| Compound | Symmetry | Case | lab value | Functional | Remark | Result |
|---|---|---|---|---|---|---|
| MoNb2Hf | P4/mmm | +4.5% shear strain between [001] and [100] | - | HSE06 | - | near-Fermi-level density of states (DOS, window half-width ≈ 0.2 eV) 0.910 states/eV per atom; mean Fermi velocity ⟨vF⟩ 4.873 10⁵ m/s; energy relative to the unstrained structure 2.803 meV per atom; shear stress σs 1.588 GPa |
| Mg2SrAs2O8 | R-3 | - | - | r²SCAN+D3(BJ) | - | E_f -2.36 eV/atom |
| RhPtMo2 | I4/mmm | - | - | PBEsol | - | orientation-averaged ρλ product 7.301 10⁻¹⁶ Ω m²; product of resistivity and electron mean free path in the ab plane 6.618 10⁻¹⁶ Ω m²; ρλ figure of merit for c-axis transport 9.199 10⁻¹⁶ Ω m²; Poisson's ratio (Voigt–Reuss–Hill average) 0.265; longitudinal wave speed cL in a polycrystal 6.143 km s⁻¹; transverse elastic wave velocity in the polycrystal 3.474 km s⁻¹ |
| InSbSe3 | Cmc2_1 | +3% uniaxial strain along [100] | unstrained InSbSe3 (α, orthorhombic): band gap = 1.1 eV | evGW@r²SCAN | - | theoretical band gap 0.51 eV |
| TiCu2Al3 | P4/mmm | - | - | PET-OMat-S (machine-learned potential) | - | single-crystal elastic constant C44 88.43 GPa; Poisson's ratio (Voigt–Reuss–Hill average) 0.327; longitudinal wave speed cL in a polycrystal 6.011 km s⁻¹; transverse elastic wave velocity in the polycrystal 3.048 km s⁻¹; elastic Debye temperature θD 420.2 K |
| Sn4Al2O11 | P-1 | - | - | rVV10 | - | K0 131 GPa |
| Sn3GeS4 | Pm | - | - | r²SCAN+rVV10 | without LO-TO splitting | ω_max(Γ) 307 cm^-1 |
| Mo5W3 | Cmmm | - | - | EAM (force field) | - | volume 15.8 Å³/atom |
| Sn2Cs2Cl5I | Amm2 | +1% biaxial strain in the (001) plane | - | r2SCAN | - | frequency of the lowest Γ-point optical mode (negative values denote imaginary frequencies) -95.39 cm^-1 |
| GeO2 | Pbca | on the lattice of TiO2 | unstrained GeO2 (P42/mnm): electronic permittivity = 4.4 (along c); unstrained GeO2 (quartz, P3121): refractive index = 1.735 | PBEsol | doubtful | direction-averaged optical dielectric constant 4.898; static refractive index n(0) averaged over directions 2.213 |
| Ru2MgGe2 | I4/mmm | - | - | HISS | - | frequency of the lowest Γ-point optical mode (negative values denote imaginary frequencies) 116.1 cm^-1 |
| L12 AgPt3 | - | +2% uniaxial strain along [110], other dimensions held | - | optB88-vdW | without LO-TO splitting | ω_max(Γ) 188 cm^-1 |
| WZn3N4 | I-42m | -1% biaxial strain in the (100) plane | - | PBEsol on HSE06 bands + spin-orbit coupling | - | electron mobility averaged over all directions at 300 K 71.12 cm²/(V s); mean μe in the strained plane at 300 K 56.79 cm²/(V s); μe,⊥(300 K) along the strain-plane normal 99.80 cm²/(V s); Tr(μh)/3 at T = 300 K 49.47 cm²/(V s); ⟨μh⟩ in the strained plane (300 K) 52.75 cm²/(V s); hole drift mobility perpendicular to the plane of strain (T = 300 K) 42.92 cm²/(V s) |
| MgCd4S2Se3 | Imm2 | - | - | PET-OMat-S (machine-learned potential) | - | volume 27.7 Å³/atom |
| Cu2PtMg | P4/mmm | - | - | LDA | - | frequency of the lowest Γ-point optical mode (negative values denote imaginary frequencies) 154.9 cm^-1 |
| KLiHgTe2 | I-4m2 | - | - | PET-OMAD-S (machine-learned potential) | - | E_f -0.73 eV/atom |
| MnSeF | P3m1 | +1.5% shear strain between [11-20] and [1-100] | - | HSE06 | - | net spin moment 1.33 μ_B/atom |
| NiCuRh4La2B2 | I4/mmm | - | - | r2SCAN | - | near-Fermi-level density of states (DOS, window half-width ≈ 0.2 eV) 0.466 states/eV per atom |
| Ni2B | P-62m | - | Ni2B (tetragonal, I4/mcm): formation enthalpy = -63.8 kJ/mol (298 K) | HSE06 | doubtful: it includes the strain energy of another functional's geometry | E_f -0.16 eV/atom |
| Au2SbTe | Amm2 | - | - | PBEsol | - | Poisson's ratio (Voigt–Reuss–Hill average) 0.351; longitudinal wave speed cL in a polycrystal 2.496 km s⁻¹; transverse elastic wave velocity in the polycrystal 1.197 km s⁻¹; elastic Debye temperature θD 140.0 K |
| PBiO5 | C2/c | - | - | PBEsol | doubtful | direction-averaged optical dielectric constant 4.718; static refractive index n(0) averaged over directions 2.172 |
| GaAu2Sr | R-3m | - | - | r2SCAN | - | volume 23.7 Å³/atom |
| Cu2Pt2La | P4/mmm | - | - | MACE-MPA-0 (machine-learned potential) | - | E_f -0.61 eV/atom |
| Ba2Br5 | Ibam | - | - | HSE12s | - | theoretical band gap 0.00 eV |
| H2InCl5 | P1 | - | - | MACE-MPA-0+D3(BJ) (machine-learned potential) | without LO-TO splitting | ω_max(Γ) 2539 cm^-1 |
| GaInNAs | Pmn21 | - | - | MS1 | - | near-Fermi-level density of states (DOS, window half-width ≈ 0.2 eV) 0.019 states/eV per atom |
| RbCO3 | R-3c | -3.6% biaxial strain in the (11-20) plane | - | r2SCAN | - | unit cell dimension c 20.35 Å; mass per unit volume 2.487 g/cm3; mean nearest-neighbour distance 1.579 Å; distance from rubidium to the closest atom in its first coordination shell 2.828 Å; d_max from Rb to its first coordination shell 2.910 Å; strain along the (11-20) plane normal 3.637 % |
| Hg7S2Se3Te2 | R3m | - | - | PET-OMAD-S (machine-learned potential) | - | volume 29.4 Å³/atom |
| SnAg | Cmcm | - | - | r²SCAN+D3(BJ)-ATM | - | near-Fermi-level density of states (DOS, window half-width ≈ 0.2 eV) 0.360 states/eV per atom; mean Fermi velocity ⟨vF⟩ 10.42 10⁵ m/s |
| Mg2SrTeO6 | R-3 | - | - | PET-OMat-S+D3(BJ) (machine-learned potential) | - | volume 12.8 Å³/atom |
| VTlBr6 | C2/m | - | - | vdW-DF-cx | doubtful: it includes the strain energy of another functional's geometry | E_f -0.91 eV/atom |
| Li2KCs3P2 | Pm | +2.25% shear strain between [001] and [010] | - | AM05 | - | energy relative to the unstrained structure 0.350 meV per atom; shear stress σs 0.146 GPa |